First-principles data

Formula & Space group & Method & Result & experiment \\
\hline
SnRhAcO$_{6}$ & P$\bar{3}$1c, #163 & r²SCAN & magnetisation 0.18 T; spin polarisation at Fermi level -100 % & - \\
In$_{7}$Mg$_{12}$Ca$_{2}$ & P$\bar{3}$, #147 & r²SCAN & shear modulus 21.7 GPa; Young's modulus 55.4 GPa; Poisson ratio 0.28; density 3.87 g/cm³; hydrostatic bulk modulus 39.2 GPa; universal anisotropy index 1.3 & - \\
C$_{13}$H$_{14}$N$_{2}$O$_{4}$S$_{2}$ & P2$_{1}$, #4 & r2SCAN+rVV10 & electron mass (along b) 2.0 m_e; electron mass (along c) 8.6 m_e & - \\
IrFe$_{4}$MnSi$_{2}$ & P$\bar{4}$m2, #115 & r²SCAN & permittivity at 633 nm (ε1) 2.2; permittivity at 633 nm (ε2) 22 & - \\
ReRbCs$_{4}$O$_{6}$ & C2/m, #12 & r2SCAN with spin–orbit coupling & r2SCAN gap with the coupling 2.60 eV & - \\
In$_{9}$Ag$_{3}$Sr & C2/m, #12 & r²SCAN & plasma frequency 5.60 eV; rms Fermi velocity 8.92 ×10⁵ m/s; resistivity times mean free path 14.9 ×10⁻¹⁶ Ω m²; lowest plasma frequency 4.74 eV; highest plasma frequency 6.57 eV; resistivity times mean free path along best axis 11.6 ×10⁻¹⁶ Ω m² & - \\
Sc$_{6}$C$_{2}$NSe$_{3}$ & C2/m, #12 & r²SCAN & states at the Fermi level per eV per atom of its element (Sc 3d) 0.40; states at the Fermi level per eV per atom of its element (C 2p) 0.038; states at the Fermi level per eV per atom of its element (N 2p) 0.026; states at the Fermi level per eV per atom of its element (Se 4p) 0.043 & - \\
Y$_{5}$As$_{4}$Te & C2/m, #12 & r2SCAN+rVV10 & elastic constant (C11) 138 GPa; elastic constant (C12) 59.3 GPa; elastic constant (C13) 44.2 GPa; elastic constant (C22) 151 GPa; elastic constant (C23) 32.4 GPa; elastic constant (C33) 165 GPa & - \\
Y3Ni3Ga & Cmcm & r²SCAN & formation energy -0.49 eV/atom & - \\
C18H14N4O2 & P-1 & r2SCAN+rVV10 & electron density of states mass 2.4 m_e; effective density of conduction states at 300 K 9.4e+19 per cm³; distance to the next conduction band 0.69 eV; hole mass 11 m_e; hole density of states mass 8.4 m_e; effective density of valence states at 300 K 6.1e+20 per cm³ & - \\
GaCuFe$_{2}$ & I4/mmm, #139 & r²SCAN & shear modulus 52.1 GPa; Young's modulus 141 GPa; Poisson ratio 0.35; density 8.34 g/cm³; hydrostatic bulk modulus 155 GPa; universal anisotropy index 11 & - \\
NdPdCd₂ & Cmcm & r²SCAN & colour CIELAB (L*) 80; colour CIELAB (a*) -3; colour CIELAB (b*) 0.00; colour CIELAB (C*) 3 & - \\
Bi$_{2}$Sr$_{4}$O & I4mm, #107 & r2SCAN+rVV10 & shear modulus 26.7 GPa; Young's modulus 65.4 GPa; Poisson ratio 0.22; density 5.96 g/cm³; hydrostatic bulk modulus 38.1 GPa; universal anisotropy index 0.44 & - \\
MgSrBaF$_{6}$ & P$\bar{3}$1c, #163 & r²SCAN & field gradient Vzz (Ba) 0.67 ×10²¹ V/m²; field gradient's asymmetry (Ba) 0.00; quadrupole coupling size (Ba) 3.82 MHz; highest NQR line (Ba) 1.91 MHz; field gradient Vzz (Sr) 8.20 ×10²¹ V/m²; field gradient's asymmetry (Sr) 0.00 & - \\
CuNiCa$_{2}$As$_{2}$ & P$\bar{6}$m2, #187 & r²SCAN & formation energy -0.92 eV/atom & - \\
PtRh$_{2}$Sc$_{5}$ & I4/mcm, #140 & r²SCAN & colour CIELAB (L*) 77; colour CIELAB (a*) 1; colour CIELAB (b*) 4; colour CIELAB (C*) 4 & - \\
ZnAuCu$_{2}$ & P4/mmm, #123 & r²SCAN & nearest neighbours (Cu–Au) 2.67 Å; nearest neighbours (Cu–Zn) 2.67 Å & - \\
Ru2PdGa3 & Cmmm & r²SCAN & field gradient Vzz (Ru) -1.00 ×10²¹ V/m²; field gradient's asymmetry (Ru) 0.19; quadrupole coupling size (Ru) 11.1 MHz; highest NQR line (Ru) 3.30 MHz; field gradient Vzz (Pd) 5.41 ×10²¹ V/m²; field gradient's asymmetry (Pd) 0.35 & - \\
K4NaNi3F12 & Im-3m & r2SCAN+U & states at the Fermi level per eV per atom of its element (Ni 3d) 0.64; states at the Fermi level per eV per atom of its element (F 2p) 0.21 & - \\
Rh$_{12}$BaB$_{6}$ & R$\bar{3}$m, #166 & r²SCAN & states at the Fermi level 0.78 per eV per atom & - \\
cubic silicon nitride & - & GW (G₀W₀@r2SCAN) & calculated band gap 5.45 eV & band gap = 4.8 eV (cubic spinel, powder, soft X-ray absorption and emission spectroscopy) \\
Pd$_{2}$TiSc & Fm$\bar{3}$m, #225 & r²SCAN & volume 16.8 Å³/atom & - \\
SnAgHo & P6$_{3}$mc, #186 & r²SCAN & mean Bader charge (Ho) 1.56 e; mean Bader charge (Ag) -0.78 e; mean Bader charge (Sn) -0.78 e & - \\
Cs$_{2}$ZnRuC$_{6}$N$_{6}$ & Fm$\bar{3}$m, #225 & r²SCAN & mean Bader charge (Cs) 0.92 e; mean Bader charge (Zn) 1.44 e; mean Bader charge (Ru) 1.06 e; mean Bader charge (C) 0.80 e; mean Bader charge (N) -1.52 e & - \\